Computed values

| Formula | Symmetry | lab value | Functional | Result |
|---|---|---|---|---|
| PrMn2O5 | No. 55 | volume = 11.64 Å³/atom (diffraction) | r²SCAN+U | mean atomic volume 11.8 A^3/atom |
| Ag2Au4Sn3 | No. 12 | - | r2SCAN | mean atoms-in-molecules (AIM) basin volume for Ag 17.7 Å³; mean atoms-in-molecules (AIM) basin volume for Au 23.9 Å³; mean atoms-in-molecules (AIM) basin volume for Sn 23.2 Å³ |
| Ti2NbC | No. 12 | - | r2SCAN | L* 76; a* coordinate in CIELAB color space 1; CIELAB b* -1; chroma (C*ab) 2 |
| KMnBr5 | No. 2 | - | r²SCAN+U+rVV10 | smallest bromine–bromine separation d_min 2.40 Å; Mn–Br nearest-neighbor distance 2.44 Å; K–Br nearest-neighbor distance 3.34 Å |